Simulation summary

Ga2GeS4 [#12] / HSE06 with spin-orbit coupling where it matters, at 300 K / valence-band DOS effective mass m_d* from HSE06: 0.82 m_e
perovskite neodymium chromite / r2SCAN+U / elongation ratio of the Wulff shape: 1.03 / equilibrium crystal shape (ECS) flatness: 1.03 / area fraction of the dominant facet family in the Wulff shape: 68 % / mean surface energy of the equilibrium morphology: 1.66 J/m^2 / E_f of a 5 nm nanoparticle: -3.001 eV/atom / equilibrium morphology sphericity: 0.921
RaLaAuS3 [Cmcm] / r2SCAN+rVV10, without spin-orbit coupling, averaged at 300 K, over all directions / avg. m_h*: 0.96 m_e
InTaO3 [#12] / DFT (r2SCAN) / shallow-donor binding energy in the hydrogenic effective-mass approximation: 10.2 meV / hydrogenic donor radius: 19.5 angstrom / ε_static (point-charge screening): 37.0
HgGa4As4S [#8] / hybrid DFT (HSE06) / calculated lowest direct bandgap: 1.11 eV / calculated band gap with SOC: 1.03 eV
ThAsTe [#129] / r2SCAN+rVV10 / magnetic moment per atom: 0.00 μB per atom
Y2ScN3 [#164] / DFT (r2SCAN) / V/N: 13.6 A^3/atom
KLiO [#64] / DFT (r2SCAN) / V/N: 14.5 A^3/atom
kesterite-type CZTS / HSEsol / calculated lowest direct bandgap: 1.42 eV / calculated band gap with SOC: 1.42 eV / crystal density: 4.68 g/cc / formation energy with respect to competing phases: -19 meV per atom [expt.: density = 4.547 g/cm³ (kesterite, powder, X-ray density, X-ray diffraction)]
Hf2TaC3 [#62] / DFT (r2SCAN) / E_form: -0.98 eV/atom
ordered InSb0.75As0.25 [#121] / r2SCAN+rVV10 / magnetic moment per atom: 0.00 μB per atom
Sb2Te2S [#166] / r2SCAN+rVV10 / V/N: 30.0 A^3/atom
KLiZnTe2 [#119] / DFT (r2SCAN) / bulk modulus B: 23 GPa
PuRuB2 [#62] / DFT (r2SCAN) / crystal density: 12.19 g/cc / formation energy with respect to competing phases: -25 meV per atom / atomization energy per atom: 6.03 eV/atom / total DOS at the Fermi energy: 0.52 per eV per atom
Y3Si6N11 [#100] / an estimate of Ce³⁺'s light (PBEsol ΔSCF and a learned potential's force constants) / estimated Stokes shift for trivalent cerium: 0.33 eV / predicted full width at half maximum of each of the two Ce³⁺ emission sub-bands at room temperature: 255 meV
HgIn4Te3 [#13], neutral missing Te atom / r2SCAN+rVV10 / vacancy-induced change in total magnetic moment: 0.00 μ_B
Ag8BiMg16Ga7Te32 [I-42m] / HSEsol / calculated bandgap: 1.64 eV
DySeF [P4/nmm], start: r²SCAN / GW (G₀W₀@r2SCAN) (remark: 4f levels left out) / calculated bandgap: 2.29 eV
HeMo54 [#115], without spin polarization / DFT (r2SCAN) / E_form: 0.10 eV/atom
Ni6O7 [#148] / DFT (r2SCAN) / V/N: 9.4 A^3/atom
Sc3AlN2 [P63/mmc] / DFT (r2SCAN) / V/N: 14.5 A^3/atom
orthorhombic germanium telluride / r2SCAN+rVV10 / calculated bandgap: 0.29 eV [expt.: GeTe (amorphous): optical gap = 0.7 eV (298 K, Tauc extrapolation, optical absorption)]
PbMg18Hg17S36 [C2] / DFT (r2SCAN) / magnetic moment per atom: 0.00 μB per atom
FeCrTeO6 [P-421m], neutral Te vacancy / r2SCAN+U / vacancy-induced change in total magnetic moment: 0.00 μ_B